DFT results

At the r²SCAN level, monoclinic Mn4KAsSe3 (Pm) shows a largest atomic moment of 4.18 μB, a magnetisation of 0.00 T and a lead of parallel spins over the best other order of -262 meV per magnetic atom.
According to r²SCAN, Rh2FeSi (I4/mmm) has a largest atomic moment of 3.30 μB, a magnetisation of 0.93 T, a size of the spin polarisation at Fermi level of 15 % and a lead of parallel spins over the best other order of 86 meV per magnetic atom.
According to r²SCAN, Nb6Co16Si7 (Fm-3m) has a largest atomic moment of 1.23 μB, a magnetisation of 0.00 T, a size of the spin polarisation at Fermi level of 0.0 % and a lead of parallel spins over the best other order of -19 meV per magnetic atom.
At the r²SCAN+U level, triclinic FeS2O6F2 (P1) shows a largest atomic moment of 3.50 μB, a magnetisation of 0.00 T and a lead of parallel spins over the best other order of -2 meV per magnetic atom.
At the GGA-PBE level, NbMn2B2C (Cmmm) shows a largest atomic moment of 1.42 μB, a magnetisation of 0.00 T, a size of the spin polarisation at Fermi level of 0.0 % and a lead of parallel spins over the best other order of -20.4 meV per magnetic atom.
At the r²SCAN level, Li3Fe5S8 (Pm) (remark: the magnetic order is undecided) shows a largest atomic moment of 3.53 μB, a magnetisation of 0.00 T, a size of the spin polarisation at Fermi level of 0.0 % and a lead of parallel spins over the best other order of -230 meV per magnetic atom.
According to r²SCAN, NbMnCo2 (Fm-3m) has a largest atomic moment of 3.57 μB, a magnetisation of 1.33 T, a size of the spin polarisation at Fermi level of 87 % and a lead of parallel spins over the best other order of 100.2 meV per magnetic atom.
According to r²SCAN+U+rVV10, tetragonal MoK2Br2Cl4 (I4/m) has a largest atomic moment of 1.44 μB, a magnetisation of 0.00 T and a lead of parallel spins over the best other order of -3 meV per magnetic atom.
At the r²SCAN+rVV10 level, rhombohedral Zr2IBr3 (R3) (remark: the magnetic order is undecided) shows a largest atomic moment of 0.24 μB, a magnetisation of 0.04 T and a lead of parallel spins over the best other order of 0.0 meV per magnetic atom.
According to r²SCAN, Fe4Ir4B (P4/mmm) has a largest atomic moment of 3.18 μB, a magnetisation of 0.00 T, a size of the spin polarisation at Fermi level of 0.0 % and a lead of parallel spins over the best other order of -87 meV per magnetic atom.
At the r²SCAN+U level, CuCr3O6 (R3) shows a largest atomic moment of 2.42 μB, a magnetisation of 0.85 T and a lead of parallel spins over the best other order of 28.8 meV per magnetic atom.
According to r²SCAN+U, monoclinic CoCuF6 (C2) has a largest atomic moment of 3.07 μB, a magnetisation of 0.27 T and a lead of parallel spins over the best other order of -150 meV per magnetic atom.
At the r²SCAN level, U2CAs (R-3m) shows a largest atomic moment of 1.91 μB, a magnetisation of 0.00 T, a size of the spin polarisation at Fermi level of 0.0 % and a lead of parallel spins over the best other order of -34 meV per magnetic atom.
According to r²SCAN+U, Mn3(CO3)F5 (P-62m) has a largest atomic moment of 3.90 μB, a magnetisation of 0.00 T, a size of the spin polarisation at Fermi level of 0.0 % and a lead of parallel spins over the best other order of -6 meV per magnetic atom.
According to r²SCAN+rVV10, monoclinic Fe4NaS4 (P2/m) has a largest atomic moment of 3.07 μB and a magnetisation of 0.00 T.
According to r²SCAN, rhombohedral Fe2N2H6Se3 (R32) has a largest atomic moment of 3.38 μB, a magnetisation of 0.00 T and a lead of parallel spins over the best other order of -478 meV per magnetic atom.
According to GGA-PBE, ThUTe2 (P4/mmm) has a largest atomic moment of 2.91 μB, a magnetisation of 0.00 T, a size of the spin polarisation at Fermi level of 0.0 % and a lead of parallel spins over the best other order of -53 meV per magnetic atom.
At the r²SCAN level, C15 Fe2Gd (Fd-3m) shows a largest atomic moment of 7.62 μB, a magnetisation of 0.78 T, a size of the spin polarisation at Fermi level of 60 % and a lead of parallel spins over the best other order of -206 meV per magnetic atom. Experimentally, it has a saturation magnetisation of 0.51 T (MgCu2 type, 298 K).
At the r²SCAN level, cubic GaMnSr2O6 (Fm-3m) shows a largest atomic moment of 2.38 μB, a magnetisation of 0.40 T, a size of the spin polarisation at Fermi level of 18 % and a lead of parallel spins over the best other order of 38 meV per magnetic atom.
According to r²SCAN+rVV10, LiLa2RuO6 (R-3) has a largest atomic moment of 1.54 μB, a magnetisation of 0.00 T and a lead of parallel spins over the best other order of -29.5 meV per magnetic atom. As measured, LiLa2RuO6 (P21/c) has an ordered moment of 2.2 μB (powder, for Ru, neutron diffraction).
According to r²SCAN+U, Tl2NiPdF6 (Fm-3m) has a largest atomic moment of 1.70 μB and a magnetisation of 0.00 T.
At the r²SCAN level, tetragonal AlGaMn6C2 (P4/mmm) shows a largest atomic moment of 2.96 μB, a magnetisation of 0.00 T, a size of the spin polarisation at Fermi level of 0.0 % and a lead of parallel spins over the best other order of -49 meV per magnetic atom.
At the GGA-PBE level, Gd2MgSi2 (P4/mbm) shows a largest atomic moment of 7.02 μB, a magnetisation of 0.00 T, a size of the spin polarisation at Fermi level of 0.0 % and a lead of parallel spins over the best other order of -8 meV per magnetic atom.
According to HSE, rhombohedral Mn2Ge3O8 (R-3m) has a largest atomic moment of 4.20 μB, a magnetisation of 0.00 T and a lead of parallel spins over the best other order of -3 meV per magnetic atom.